Relaxed structures from a DFT study of Re on Cd's site in CdS (F-43m)

They can include metastable forms and reference structures, such as a clean host or a free molecule. Learned potentials proposed many of the starting structures, and made any amorphous part.

A periodic cell (Cd26ReS27, charge +2, net moment 3 μB), relaxed in HSE06:
54
Lattice="-8.8163 0 8.8163 0 8.8163 8.8163 -8.8163 8.8163 0" pbc="T T T"
Cd -2.983 2.965 0.037
Cd -5.856 5.883 0.07
Cd -5.878 2.951 2.935
Cd -2.93 5.837 2.931
Cd -2.976 0.09 2.979
Cd -0.044 2.966 2.989
Cd -8.746 5.88 2.966
Cd -5.808 8.735 3.013
S -4.405 4.387 4.411
S -7.339 7.337 4.446
S -10.268 10.273 4.432
Cd -5.84 0.09 5.837
Cd -8.777 2.967 5.825
Cd -3.009 8.744 5.803
Cd -2.935 2.951 5.885
Cd -5.882 5.836 5.89
Cd -11.744 5.9 5.89
Cd -0.07 5.88 5.851
Cd -8.806 8.815 5.913
Cd -5.894 11.761 5.894
S -4.434 7.343 7.342
S -7.37 4.369 7.369
S -10.28 7.339 7.353
S -13.206 10.272 7.364
S -7.346 10.289 7.35
S -10.271 13.226 7.36
Cd -2.961 5.881 8.747
Re -8.816 0.06 8.817
Cd -5.837 2.96 8.775
Cd -8.817 5.896 8.815
Cd -11.722 8.815 8.825
Cd -5.91 8.816 8.808
Cd -8.814 11.742 8.818
S -10.114 16.354 10.127
S -16.24 10.057 10.216
S -10.262 4.37 10.264
S -13.192 7.339 10.294
S -7.351 7.34 10.28
S -10.284 10.289 10.284
S -4.423 10.274 10.27
S -13.215 13.239 10.277
S -7.356 13.225 10.278
Cd -5.89 5.899 11.74
Cd -8.824 8.816 11.719
Cd -11.741 11.76 11.736
S -10.289 7.342 13.193
S -13.226 10.31 13.223
S -7.362 10.274 13.204
S -16.167 13.241 13.236
S -10.284 13.242 13.211
S -13.224 16.174 13.224
S -10.209 10.069 16.233
S -13.236 13.242 16.169
S -16.328 16.355 16.329

A periodic cell (Cd26ReS27, charge +2, net moment 1 μB), relaxed in HSE06 with forces of up to 0.18 eV/Å left:
54
Lattice="-8.8163 0 8.8163 0 8.8163 8.8163 -8.8163 8.8163 0" pbc="T T T"
Cd -2.967 2.972 0.06
Cd -5.849 5.854 0.059
Cd -5.879 2.949 2.94
Cd -2.944 5.871 2.946
Cd -2.964 0.076 2.971
Cd -0.064 2.987 2.989
Cd -8.757 5.852 2.976
Cd -5.842 8.749 2.979
S -4.406 4.397 4.41
S -7.357 7.35 4.422
S -10.264 10.274 4.425
Cd -5.853 0.075 5.845
Cd -8.752 2.989 5.826
Cd -0.06 5.851 5.839
Cd -2.974 8.749 5.838
Cd -2.935 2.947 5.878
Cd -11.752 5.905 5.889
Cd -5.872 5.87 5.871
Cd -8.811 8.819 5.915
Cd -5.882 11.749 5.892
S -7.358 4.41 7.352
S -10.285 7.343 7.351
S -4.419 7.35 7.351
S -13.212 10.275 7.357
S -7.343 10.287 7.35
S -10.269 13.216 7.353
Cd -5.851 2.969 8.758
Cd -8.816 5.906 8.816
Cd -2.966 5.854 8.757
Cd -11.728 8.82 8.819
Cd -5.904 8.82 8.813
Cd -8.815 11.735 8.817
Re -8.813 17.613 8.819
S -16.305 10.112 10.127
S -10.159 16.321 10.125
S -10.273 4.411 10.282
S -13.211 7.349 10.283
S -7.345 7.343 10.283
S -10.287 10.287 10.284
S -4.419 10.277 10.277
S -13.226 13.223 10.281
S -7.36 13.217 10.282
Cd -5.881 5.905 11.742
Cd -8.821 8.82 11.717
Cd -11.751 11.749 11.739
S -10.273 7.352 13.213
S -13.223 10.288 13.225
S -7.366 10.275 13.21
S -16.149 13.227 13.228
S -10.299 13.228 13.221
S -13.224 16.176 13.225
S -13.222 13.224 16.167
S -10.14 10.111 16.327
S -16.289 16.319 16.326

A periodic cell (Cd26ReS27, charge +5), relaxed in DD-RSH-CAM with forces of up to 0.11 eV/Å left:
54
Lattice="-8.8163 0 8.8163 0 8.8163 8.8163 -8.8163 8.8163 0" pbc="T T T"
Cd -3.161 3.142 0.189
Cd -5.738 5.72 0.17
Cd -2.954 5.858 2.937
Cd -3.114 0.178 3.098
Cd -0.208 3.126 3.127
Cd -8.644 5.72 3.082
Cd -5.703 8.621 3.115
S -4.413 4.379 4.405
S -7.369 7.353 4.431
S -10.263 10.244 4.429
Cd -5.72 0.178 5.703
Cd -8.625 3.142 5.657
Cd -0.195 5.712 5.712
Cd -3.15 8.616 5.668
Cd -11.735 5.916 5.897
Cd -5.878 5.858 5.866
Cd -8.817 8.803 5.945
Cd -11.762 11.74 5.874
Cd -5.931 11.725 5.905
S -10.291 7.335 7.342
S -7.355 10.271 7.341
S -7.38 4.417 7.363
S -4.441 7.356 7.357
S -13.206 10.243 7.371
S -10.269 13.18 7.366
Cd -5.688 3.127 8.612
Cd -3.102 5.714 8.627
Cd -8.825 5.944 8.809
Cd -11.689 8.802 8.816
Cd -5.96 8.805 8.804
Cd -8.821 11.674 8.812
Re -8.82 17.599 8.814
S -16.415 10.026 10.033
S -10.071 16.37 10.056
S -4.441 10.247 10.248
S -10.272 4.417 10.252
S -7.357 7.336 10.276
S -13.206 7.353 10.263
S -10.292 10.271 10.278
S -13.223 13.228 10.315
S -7.374 13.18 10.259
Cd -5.918 5.911 11.717
Cd -8.83 8.805 11.673
Cd -11.727 11.724 11.704
Cd -5.882 11.743 11.751
S -10.279 7.356 13.189
S -7.385 10.247 13.192
S -13.239 10.334 13.211
S -16.137 13.227 13.225
S -10.337 13.233 13.199
S -13.235 16.127 13.215
S -13.251 13.234 16.111
S -10.041 10.018 16.412
S -16.393 16.371 16.382

A periodic cell (Cd26ReS27, charge +4, net moment 1 μB), relaxed in DD-RSH-CAM:
54
Lattice="-8.8163 0 8.8163 0 8.8163 8.8163 -8.8163 8.8163 0" pbc="T T T"
Cd -3.064 3.073 0.146
Cd -5.796 5.785 0.126
Cd -5.872 2.942 2.935
Cd -2.959 5.879 2.933
Cd -3.039 0.142 3.054
Cd -0.171 3.119 3.113
Cd -8.671 5.758 3.064
Cd -5.756 8.675 3.072
S -4.409 4.399 4.405
S -7.363 7.36 4.436
S -10.258 10.269 4.438
Cd -8.66 3.1 5.711
Cd -3.064 8.678 5.741
Cd -5.778 0.14 5.753
Cd -0.148 5.77 5.754
Cd -2.95 2.942 5.874
Cd -11.744 5.917 5.906
Cd -5.865 5.877 5.875
Cd -8.811 8.82 5.942
Cd -5.901 11.741 5.913
S -10.289 7.348 7.347
S -7.374 4.433 7.356
S -4.421 7.365 7.36
S -13.215 10.26 7.36
S -7.343 10.284 7.351
S -10.264 13.195 7.355
Cd -5.76 3.072 8.661
Cd -3.03 5.78 8.68
Cd -8.817 5.948 8.813
Cd -11.705 8.821 8.813
Cd -5.93 8.819 8.813
Cd -8.819 11.7 8.813
Re -8.815 17.609 8.81
S -16.365 10.059 10.025
S -10.125 16.368 10.05
S -10.265 4.434 10.269
S -7.345 7.348 10.282
S -13.217 7.367 10.265
S -10.292 10.284 10.279
S -4.419 10.261 10.266
S -13.222 13.231 10.293
S -7.371 13.197 10.271
Cd -5.891 5.917 11.721
Cd -8.825 8.819 11.686
Cd -11.739 11.739 11.712
S -10.276 7.361 13.191
S -13.228 10.323 13.222
S -7.375 10.269 13.19
S -16.123 13.244 13.238
S -10.33 13.236 13.211
S -13.223 16.151 13.221
S -13.232 13.235 16.149
S -10.086 10.059 16.408
S -16.332 16.362 16.379

A periodic cell (Cd26ReS27, charge +3, net moment 2 μB), relaxed in DD-RSH-CAM with forces of up to 0.31 eV/Å left:
54
Lattice="-8.8163 0 8.8163 0 8.8163 8.8163 -8.8163 8.8163 0" pbc="T T T"
Cd -3.021 3.024 0.109
Cd -5.82 5.822 0.093
Cd -5.873 2.943 2.944
Cd -2.945 5.877 2.944
Cd -2.998 0.099 3.001
Cd -0.105 3.021 3.017
Cd -8.722 5.813 3.005
Cd -5.807 8.722 3.009
S -4.406 4.402 4.41
S -7.355 7.355 4.419
S -10.269 10.27 4.421
Cd -5.81 0.099 5.811
Cd -8.711 3.016 5.802
Cd -0.094 5.821 5.816
Cd -3.02 8.718 5.798
Cd -2.941 2.944 5.875
Cd -11.74 5.899 5.893
Cd -5.871 5.875 5.873
Cd -8.813 8.819 5.918
Cd -5.896 11.747 5.895
S -10.287 7.343 7.346
S -7.344 10.286 7.346
S -7.359 4.417 7.36
S -4.417 7.356 7.358
S -13.211 10.269 7.362
S -10.272 13.211 7.359
Cd -5.801 3.017 8.711
Cd -2.996 5.822 8.723
Cd -8.815 5.924 8.815
Cd -11.714 8.819 8.818
Cd -5.918 8.82 8.814
Cd -8.816 11.72 8.817
Re -8.813 17.617 8.819
S -16.359 10.089 10.086
S -10.105 16.341 10.107
S -10.272 4.419 10.274
S -7.344 7.344 10.288
S -13.214 7.356 10.277
S -10.287 10.285 10.288
S -4.418 10.269 10.273
S -13.221 13.225 10.291
S -7.357 13.21 10.276
Cd -5.891 5.901 11.737
Cd -8.819 8.82 11.714
Cd -11.739 11.745 11.735
S -10.276 7.358 13.215
S -13.227 10.299 13.223
S -7.36 10.269 13.214
S -16.154 13.228 13.227
S -10.294 13.221 13.225
S -13.22 16.158 13.223
S -13.228 13.227 16.157
S -16.339 16.342 16.343
S -10.083 10.082 16.37

A periodic cell (Cd26ReS27, charge +2, net moment 1 μB), relaxed in DD-RSH-CAM with forces of up to 0.15 eV/Å left:
54
Lattice="-8.8163 0 8.8163 0 8.8163 8.8163 -8.8163 8.8163 0" pbc="T T T"
Cd -2.956 2.965 0.068
Cd -5.854 5.853 0.067
Cd -5.873 2.949 2.946
Cd -2.944 5.877 2.944
Cd -2.955 0.066 2.964
Cd -0.068 2.985 2.981
Cd -8.754 5.85 2.974
Cd -5.855 8.754 2.968
S -4.407 4.405 4.409
S -7.358 7.352 4.422
S -10.27 10.277 4.422
Cd -8.747 2.984 5.835
Cd -0.061 5.852 5.844
Cd -2.964 8.753 5.847
Cd -5.859 0.065 5.852
Cd -2.942 2.949 5.872
Cd -11.751 5.898 5.893
Cd -5.873 5.875 5.873
Cd -8.814 8.823 5.91
Cd -5.882 11.749 5.894
S -10.288 7.348 7.348
S -13.215 10.278 7.35
S -7.341 10.284 7.35
S -7.361 4.418 7.353
S -4.419 7.352 7.351
S -10.269 13.212 7.352
Cd -5.862 2.964 8.751
Cd -8.817 5.917 8.815
Cd -2.96 5.855 8.751
Cd -11.734 8.824 8.814
Cd -5.898 8.824 8.818
Cd -8.815 11.731 8.816
Re -8.814 17.613 8.818
S -16.322 10.112 10.108
S -10.146 16.32 10.112
S -10.271 4.42 10.281
S -7.343 7.348 10.285
S -13.213 7.353 10.283
S -10.289 10.284 10.283
S -4.416 10.278 10.285
S -13.226 13.22 10.271
S -7.36 13.211 10.283
Cd -5.881 5.899 11.738
Cd -8.818 8.824 11.721
Cd -11.752 11.747 11.737
S -10.273 7.353 13.213
S -13.224 10.28 13.225
S -7.36 10.276 13.213
S -16.154 13.226 13.227
S -10.294 13.223 13.223
S -13.222 16.176 13.225
S -13.22 13.22 16.177
S -10.123 10.109 16.346
S -16.301 16.319 16.341

A periodic cell (Cd26ReS27, charge -1), relaxed in DD-RSH-CAM:
54
Lattice="-8.8163 0 8.8163 0 8.8163 8.8163 -8.8163 8.8163 0" pbc="T T T"
Cd -8.801 5.927 2.899
Cd -8.783 11.708 2.941
S -4.397 4.388 4.401
S -7.326 7.331 4.418
S -10.275 10.259 4.41
Cd -5.881 5.845 5.888
Cd -8.8 8.804 5.877
Cd -11.75 11.744 5.869
S -10.271 7.326 7.349
S -4.406 7.335 7.331
S -13.212 10.256 7.34
S -7.341 10.28 7.346
S -10.277 13.214 7.337
S -7.35 4.342 7.351
Re -8.816 0.094 8.804
Cd -8.809 5.844 8.807
Cd -14.724 5.927 8.821
Cd -2.892 5.925 8.802
Cd -11.744 8.805 8.818
Cd -5.872 8.807 8.803
Cd -14.679 11.711 8.83
Cd -2.94 11.716 8.783
Cd -8.808 11.761 8.813
S -10.096 16.328 10.099
S -16.252 10.128 10.179
S -10.262 4.34 10.268
S -13.203 7.332 10.292
S -7.346 7.325 10.271
S -10.276 10.28 10.277
S -4.397 10.256 10.28
S -13.205 13.236 10.257
S -7.335 13.214 10.286
Cd -11.729 5.843 11.732
Cd -8.817 8.806 11.742
Cd -5.866 11.741 11.749
Cd -11.745 11.763 11.744
Cd -11.697 17.603 11.706
Cd -14.676 8.817 11.761
Cd -14.685 14.694 11.751
S -10.285 7.333 13.207
S -13.22 10.312 13.216
S -7.339 10.255 13.214
S -16.174 13.236 13.231
S -10.268 13.241 13.202
S -13.216 16.179 13.216
Cd -8.814 5.928 14.725
Cd -11.762 8.822 14.666
Cd -8.832 11.722 14.664
Cd -14.691 11.764 14.693
Cd -11.753 14.695 14.687
Cd -14.732 17.603 14.73
S -10.183 10.14 16.239
S -13.231 13.238 16.177
S -16.335 16.332 16.338

A periodic cell (Cd26ReS27, charge -1), relaxed in DD-RSH-CAM with forces of up to 0.11 eV/Å left:
54
Lattice="-8.8163 0 8.8163 0 8.8163 8.8163 -8.8163 8.8163 0" pbc="T T T"
Cd -8.81 5.926 2.897
Cd -8.779 11.71 2.935
Cd -5.838 8.801 2.966
S -4.398 4.384 4.403
S -7.333 7.328 4.415
S -10.273 10.256 4.403
Cd -5.878 5.848 5.883
Cd -8.802 8.803 5.88
Cd -11.744 11.743 5.873
S -7.343 4.352 7.344
S -10.27 7.322 7.349
S -4.405 7.33 7.336
S -13.216 10.258 7.342
S -7.34 10.278 7.346
S -10.276 13.224 7.342
Re -8.818 0.128 8.795
Cd -8.808 5.842 8.808
Cd -14.725 5.925 8.811
Cd -2.886 5.931 8.815
Cd -11.742 8.804 8.815
Cd -5.873 8.805 8.805
Cd -14.689 11.708 8.835
Cd -2.939 11.72 8.783
Cd -8.808 11.762 8.812
S -10.087 16.326 10.104
S -16.209 10.107 10.231
S -10.269 4.35 10.274
S -13.204 7.329 10.287
S -7.345 7.323 10.27
S -10.276 10.279 10.277
S -4.396 10.256 10.279
S -13.209 13.234 10.257
S -7.339 13.222 10.283
Cd -11.735 5.844 11.736
Cd -8.814 8.805 11.74
Cd -5.868 11.743 11.744
Cd -11.743 11.77 11.739
Cd -14.683 14.694 11.749
Cd -11.696 17.597 11.703
S -10.282 7.328 13.207
S -13.219 10.329 13.217
S -7.338 10.258 13.214
S -16.17 13.236 13.227
S -10.27 13.237 13.207
S -13.218 16.18 13.218
Cd -11.783 8.805 14.646
Cd -8.804 5.93 14.729
Cd -8.833 11.722 14.671
Cd -14.695 11.77 14.696
Cd -11.753 14.696 14.685
Cd -14.736 17.599 14.734
S -10.239 10.138 16.191
S -13.227 13.237 16.17
S -16.33 16.321 16.343

A periodic cell (Cd26ReS27, charge +1, net moment 2 μB), relaxed in DD-RSH-CAM:
54
Lattice="-8.8163 0 8.8163 0 8.8163 8.8163 -8.8163 8.8163 0" pbc="T T T"
Cd -5.912 5.917 0.036
Cd -2.918 0.031 2.935
Cd -5.873 2.942 2.939
Cd -2.927 5.839 2.923
Cd -8.777 5.908 2.933
Cd -5.83 8.748 2.999
Cd -8.83 11.756 2.965
S -4.405 4.394 4.41
S -10.271 10.278 4.425
S -7.342 7.327 4.45
Cd -2.99 8.758 5.815
Cd -5.895 0.031 5.882
Cd -2.939 2.946 5.882
Cd -5.882 5.837 5.901
Cd -11.76 5.895 5.885
Cd -0.036 5.909 5.884
Cd -8.81 8.819 5.902
Cd -5.886 11.769 5.894
S -4.424 7.334 7.345
S -10.272 13.222 7.349
S -7.369 4.36 7.369
S -10.284 7.339 7.352
S -13.221 10.276 7.351
S -7.339 10.286 7.353
Re -8.817 0.116 8.816
Cd -8.816 5.886 8.815
Cd -2.901 5.918 8.786
Cd -11.747 8.818 8.816
Cd -5.884 8.818 8.816
Cd -14.687 11.737 8.816
Cd -2.953 11.743 8.816
Cd -8.814 11.751 8.816
S -10.12 16.343 10.138
S -10.263 4.362 10.264
S -13.2 7.331 10.292
S -7.347 7.34 10.28
S -16.204 10.088 10.253
S -10.29 10.287 10.281
S -4.407 10.275 10.284
S -13.21 13.244 10.26
S -7.354 13.218 10.289
Cd -5.874 5.894 11.744
Cd -8.821 8.82 11.729
Cd -11.75 11.768 11.735
S -10.286 7.334 13.192
S -13.228 10.306 13.222
S -7.359 10.276 13.212
S -16.167 13.245 13.236
S -10.283 13.246 13.209
S -13.224 16.186 13.223
Cd -8.807 11.759 14.661
S -10.248 10.105 16.192
S -13.242 13.248 16.186
S -16.322 16.345 16.32

A periodic cell (Cd26ReS27, charge +1), relaxed in DD-RSH-CAM with forces of up to 0.19 eV/Å left:
54
Lattice="-8.8163 0 8.8163 0 8.8163 8.8163 -8.8163 8.8163 0" pbc="T T T"
Cd -2.937 2.938 0.021
Cd -5.884 5.889 0.029
Cd -2.937 0.043 2.943
Cd -5.876 2.943 2.939
Cd -0.022 2.94 2.942
Cd -8.786 5.887 2.942
Cd -2.944 5.87 2.941
Cd -5.866 8.781 2.955
S -4.406 4.396 4.41
S -7.348 7.348 4.422
S -10.271 10.277 4.42
Cd -5.879 0.043 5.873
Cd -8.794 2.941 5.873
Cd -2.938 2.943 5.88
Cd -11.755 5.895 5.882
Cd -5.87 5.87 5.876
Cd -0.029 5.889 5.875
Cd -8.812 8.819 5.902
Cd -2.95 8.784 5.862
Cd -5.884 11.762 5.886
S -7.35 4.404 7.349
S -4.411 7.35 7.35
S -10.279 13.219 7.349
S -10.284 7.339 7.351
S -13.218 10.277 7.357
S -7.344 10.289 7.351
Cd -5.881 2.935 8.796
Cd -8.816 5.885 8.816
Cd -2.931 5.89 8.789
Cd -11.739 8.818 8.818
Cd -5.893 8.819 8.814
Cd -8.815 11.752 8.816
Re -8.814 17.623 8.819
S -16.287 10.135 10.165
S -10.156 16.302 10.163
S -10.282 4.404 10.284
S -13.218 7.349 10.285
S -7.347 7.34 10.282
S -10.286 10.289 10.283
S -4.413 10.278 10.277
S -13.223 13.227 10.274
S -7.35 13.218 10.286
Cd -5.879 5.894 11.749
Cd -8.82 8.82 11.73
Cd -11.75 11.761 11.745
S -10.282 7.35 13.214
S -13.224 10.293 13.225
S -7.359 10.278 13.214
S -16.167 13.228 13.225
S -10.282 13.228 13.224
S -13.224 16.178 13.224
S -13.225 13.228 16.174
S -10.16 10.137 16.287
S -16.29 16.302 16.289

A periodic cell (Cd26ReS27, net moment 1 μB), relaxed in DD-RSH-CAM:
54
Lattice="-8.8163 0 8.8163 0 8.8163 8.8163 -8.8163 8.8163 0" pbc="T T T"
Cd -5.865 2.93 2.935
Cd -8.796 5.918 2.9
Cd -5.852 8.79 2.951
S -4.399 4.394 4.402
S -7.332 7.33 4.424
S -10.276 10.27 4.403
Cd -2.952 8.796 5.846
Cd -2.935 2.934 5.87
Cd -11.749 5.88 5.87
Cd -5.879 5.851 5.887
Cd -8.808 8.815 5.874
S -10.275 7.333 7.344
S -4.411 7.334 7.338
S -13.218 10.266 7.341
S -7.339 10.28 7.342
S -10.277 13.214 7.338
S -7.351 4.364 7.352
Re -8.816 0.074 8.802
Cd -14.721 5.919 8.818
Cd -8.81 5.865 8.81
Cd -2.889 5.924 8.805
Cd -11.747 8.814 8.811
Cd -5.872 8.815 8.808
Cd -14.7 11.712 8.829
Cd -8.81 11.758 8.81
S -10.114 16.301 10.133
S -16.215 10.111 10.219
S -10.266 4.362 10.269
S -13.199 7.329 10.285
S -7.342 7.334 10.276
S -10.278 10.279 10.279
S -4.396 10.268 10.279
S -13.208 13.232 10.256
S -7.335 13.21 10.282
Cd -11.735 5.851 11.738
Cd -5.87 5.879 11.747
Cd -8.812 8.814 11.745
Cd -17.604 11.712 11.736
Cd -11.745 11.765 11.741
Cd -11.705 17.614 11.71
S -10.28 7.331 13.204
S -13.219 10.298 13.215
S -7.339 10.266 13.218
S -16.173 13.231 13.226
S -10.264 13.234 13.206
S -13.216 16.177 13.216
Cd -8.812 5.922 14.724
Cd -8.826 11.723 14.686
Cd -14.692 11.764 14.692
Cd -14.725 17.612 14.725
S -10.225 10.136 16.201
S -13.227 13.233 16.173
S -16.304 16.302 16.315
Cd -11.741 11.72 17.604

A periodic cell (Cd26ReS27, net moment 3 μB), relaxed in DD-RSH-CAM:
54
Lattice="-8.8163 0 8.8163 0 8.8163 8.8163 -8.8163 8.8163 0" pbc="T T T"
Cd -8.767 5.845 2.924
S -4.401 4.385 4.402
S -7.336 7.333 4.402
S -10.262 10.267 4.379
Cd -8.805 2.981 5.862
Cd -0.034 5.841 5.873
Cd -11.766 5.909 5.866
Cd -5.846 5.892 5.87
Cd -8.805 8.815 5.864
Cd -11.783 11.691 5.853
S -7.341 4.435 7.34
S -4.363 7.34 7.343
S -10.288 7.357 7.34
S -7.319 10.261 7.334
S -10.289 13.139 7.32
S -13.271 10.261 7.355
Cd -11.708 2.954 8.794
Cd -5.908 2.954 8.823
Cd -8.809 5.908 8.81
Re -17.616 8.828 8.815
Cd -11.779 8.813 8.811
Cd -5.84 8.813 8.808
Cd -8.809 11.713 8.808
Cd -11.685 14.681 8.785
Cd -5.931 14.678 8.829
S -16.25 10.246 10.245
S -10.095 16.178 10.158
S -10.276 4.436 10.281
S -13.254 7.337 10.276
S -7.331 7.358 10.281
S -10.297 10.263 10.284
S -4.346 10.263 10.264
S -7.329 13.14 10.298
S -13.207 13.237 10.265
Cd -11.773 5.892 11.749
Cd -5.851 5.907 11.747
Cd -14.724 8.837 11.734
Cd -11.76 11.754 11.745
Cd -11.657 17.584 11.681
Cd -8.817 2.981 11.756
Cd -8.816 8.816 11.754
Cd -5.837 11.692 11.764
S -10.279 7.331 13.217
S -13.214 10.27 13.221
S -7.355 10.269 13.239
S -16.135 13.239 13.223
S -10.297 13.24 13.21
S -13.217 16.213 13.216
Cd -11.701 8.839 14.706
Cd -14.675 11.753 14.69
Cd -14.779 17.583 14.75
S -10.174 10.242 16.202
S -13.222 13.237 16.168
S -16.336 16.174 16.273

A periodic cell (Cd26ReS27, net moment 5 μB), relaxed in DD-RSH-CAM:
54
Lattice="-8.8163 0 8.8163 0 8.8163 8.8163 -8.8163 8.8163 0" pbc="T T T"
Cd -8.79 5.86 2.931
Cd -2.95 5.885 2.937
S -4.401 4.381 4.402
S -7.334 7.337 4.396
S -10.269 10.27 4.393
Cd -8.802 2.953 5.875
Cd -11.757 5.892 5.867
Cd -5.852 5.885 5.865
Cd -0.011 5.858 5.87
Cd -8.803 8.811 5.867
Cd -11.759 11.722 5.869
S -7.336 4.423 7.338
S -4.374 7.334 7.336
S -10.286 7.351 7.341
S -13.243 10.272 7.343
S -7.322 10.265 7.335
S -10.276 13.186 7.341
Cd -11.725 2.946 8.806
Cd -5.89 2.947 8.811
Cd -8.809 5.899 8.809
Re -17.618 8.818 8.813
Cd -11.774 8.81 8.813
Cd -5.845 8.81 8.804
Cd -8.809 11.722 8.808
Cd -11.724 14.682 8.801
Cd -5.893 14.681 8.815
S -10.229 16.151 10.249
S -10.28 4.423 10.282
S -13.242 7.333 10.283
S -7.331 7.351 10.278
S -16.193 10.266 10.257
S -10.295 10.267 10.283
S -4.374 10.273 10.275
S -13.219 13.221 10.271
S -7.341 13.187 10.278
Cd -8.817 2.954 11.744
Cd -5.861 5.891 11.748
Cd -14.704 8.833 11.742
Cd -5.86 11.723 11.748
Cd -11.754 11.761 11.748
Cd -11.711 17.614 11.724
Cd -8.817 8.812 11.751
S -10.281 7.335 13.223
S -13.214 10.277 13.22
S -7.348 10.271 13.225
S -16.152 13.221 13.212
S -10.28 13.221 13.223
S -13.217 16.183 13.217
Cd -11.725 8.833 14.696
Cd -14.68 11.761 14.686
Cd -14.724 17.615 14.708
S -10.233 10.262 16.185
S -13.211 13.22 16.164
S -16.202 16.149 16.185

A periodic cell (Cd26ReS27, charge +2, net moment 3 μB), relaxed in DD-RSH-CAM:
54
Lattice="-8.8163 0 8.8163 0 8.8163 8.8163 -8.8163 8.8163 0" pbc="T T T"
Cd -2.981 2.961 0.034
Cd -5.859 5.885 0.07
Cd -5.878 2.95 2.935
Cd -2.929 5.836 2.93
Cd -2.973 0.089 2.976
Cd -0.04 2.962 2.986
Cd -8.746 5.882 2.962
Cd -5.804 8.73 3.016
S -4.405 4.388 4.411
S -7.339 7.336 4.447
S -10.268 10.274 4.431
Cd -5.843 0.088 5.84
Cd -8.78 2.964 5.827
Cd -3.012 8.739 5.8
Cd -2.935 2.95 5.885
Cd -5.882 5.835 5.891
Cd -11.744 5.899 5.889
Cd -0.07 5.882 5.855
Cd -8.807 8.815 5.913
Cd -5.894 11.762 5.894
S -4.436 7.342 7.343
S -7.346 10.29 7.35
S -7.37 4.367 7.369
S -10.281 7.339 7.352
S -13.206 10.273 7.364
S -10.271 13.226 7.36
Cd -2.957 5.883 8.748
Re -8.816 0.072 8.817
Cd -5.84 2.956 8.779
Cd -8.816 5.895 8.815
Cd -11.722 8.815 8.824
Cd -5.909 8.816 8.809
Cd -8.814 11.741 8.818
S -10.11 16.358 10.123
S -16.23 10.053 10.226
S -10.262 4.368 10.264
S -13.19 7.338 10.293
S -7.35 7.34 10.28
S -10.284 10.29 10.284
S -4.422 10.275 10.27
S -13.214 13.241 10.276
S -7.356 13.225 10.278
Cd -5.889 5.898 11.741
Cd -8.824 8.816 11.72
Cd -11.741 11.761 11.735
S -10.289 7.341 13.192
S -13.227 10.312 13.223
S -7.362 10.275 13.204
S -16.168 13.243 13.237
S -10.282 13.243 13.21
S -13.224 16.175 13.224
S -10.219 10.067 16.223
S -13.238 13.244 16.171
S -16.331 16.359 16.334
